When a random alloy of Li0.5Ag0.5TaO3 in R3c is calculated with HSE06, the computed band gap with SOC is 3.87 eV. We ran HSE06 on the random-alloy phase of AlAs₀.₂₄₆P₀.₇₅₄ in F-43m and found that its computed band gap with SOC is 2.16 eV and its computed bandgap bowing coefficient b is 0.22 eV. We ran HSE06 on the random-alloy phase of Cu₂CdGeTe₂.₅Se₁.₅ in I-42m and found that its computed band gap with SOC is 0.56 eV, its computed bandgap bowing coefficient b is 0.31 eV and its Eg bowing b including spin-orbit effects is 0.45 eV. We ran HSE06 on a random alloy of TiO1.875Se0.125 in Pbca and found that its computed band gap with SOC is 2.14 eV. We ran HSE06 on the random-alloy phase of Mg₀.₆₃₆Cd₀.₃₆₄Se in P6₃mc and found that its computed band gap with SOC is 2.69 eV and its computed bandgap bowing coefficient b is 0.51 eV. We ran HSE06 on a random alloy of WTe1.767Se0.233 in P63/mmc and found that its computed band gap with SOC is 1.09 eV, its computed lowest direct bandgap is 1.42 eV and its computed bandgap bowing coefficient b is 0.20 eV. When the random-alloy phase of Mg₀.₈₇₅Zn₀.₁₂₅GeAs₂ in I-42d is calculated with HSE06, the computed band gap with SOC is 1.34 eV and the computed bandgap bowing coefficient b is 0.56 eV. We ran HSE06 on the random-alloy phase of Ga₀.₈₉₂Al₀.₁₀₈P in F-43m and found that its computed band gap with SOC is 2.25 eV, its lowest direct bandgap Eg^dir at the computed k-points is 2.91 eV and its computed bandgap bowing coefficient b is 0.00 eV. We ran HSE06 on a random alloy of MoSSe in R3m and found that its computed band gap with SOC is 1.43 eV, its computed lowest direct bandgap is 2.01 eV and its computed bandgap bowing coefficient b is -0.03 eV. As measured, MoSSe (Janus 1H monolayer, P3m1) has an optical gap of 1.75 eV (monolayer, 77 K, photoluminescence). When the random-alloy phase of ZnSnAs₀.₂₀₈Sb₁.₇₉₂ in I-42d is calculated with HSE06, the computed band gap with SOC is 0.31 eV and the computed bandgap bowing coefficient b is 0.87 eV. We ran HSE06 on the random-alloy phase of Sc₀.₁₂₅Lu₀.₈₇₅VO₄ in I4₁/amd and found that its computed band gap with SOC is 4.43 eV and its computed bandgap bowing coefficient b is 0.09 eV. We ran HSE06 on a random alloy of Zr0.625Hf0.375O2 in P21/c and found that its computed band gap with SOC is 5.31 eV, its computed lowest direct bandgap is 5.37 eV and its computed bandgap bowing coefficient b is 0.34 eV.